DFT results

hercynite (ferrous aluminate) by DFT-PBEsol => bulk elastic modulus 198 GPa [measured: bulk modulus = 210.3 GPa (single crystal, MHz ultrasonics)]
Be (space group P63/mmc) by SCAN => bulk elastic modulus 125 GPa [measured: bulk modulus = 110 GPa (hcp)]
ZnCr2O4 (space group Fd-3m) by AM05 => bulk elastic modulus 190 GPa [measured: bulk modulus = 183.1 GPa (spinel)]
cubic spinel trigermanium tetranitride by vdW-DF2 => bulk elastic modulus 165 GPa [measured: bulk modulus = 254 GPa (room-temperature compression curve)]
trigonal trimagnesium dibismuthide by DFT-PBEsol => bulk elastic modulus 40 GPa [measured: bulk modulus = 37 GPa (trigonal CaAl2Si2-type, 300 K, equation of state fit to powder XRD)]
TmZn (space group Pm-3m) by HSEsol => bulk elastic modulus 72 GPa [measured: bulk modulus = 70.7 GPa (300 K)]
AlCTi2 MAX phase by revTPSS => bulk elastic modulus 146 GPa [measured: bulk modulus = 144 GPa (MAX phase)]
RTP (RTP) by optB86b-vdW => bulk elastic modulus 86 GPa
α-aluminum(III) oxide by SCAN => bulk elastic modulus 262 GPa [measured: bulk modulus = 257 GPa (corundum, 298 K, isothermal, K' fixed at 4)]
ferrous chromite (space group Fd-3m) by PET-OMat, Reuss's bound at 300 K, on a structure that the potential relaxed and DFT didn't => bulk elastic modulus 154 GPa [measured: bulk modulus = 203.3 GPa (chromite, spinel, single crystal, 298 K, adiabatic)]
NaCl-type ytterbium(II) selenide by optB88-vdW => bulk elastic modulus 56 GPa [measured: bulk modulus = 61 GPa (powder, high-pressure X-ray diffraction)]
YAB (yttrium aluminium borate) (space group R32) by rVV10, Reuss's bound, as under hydrostatic pressure => bulk elastic modulus 180 GPa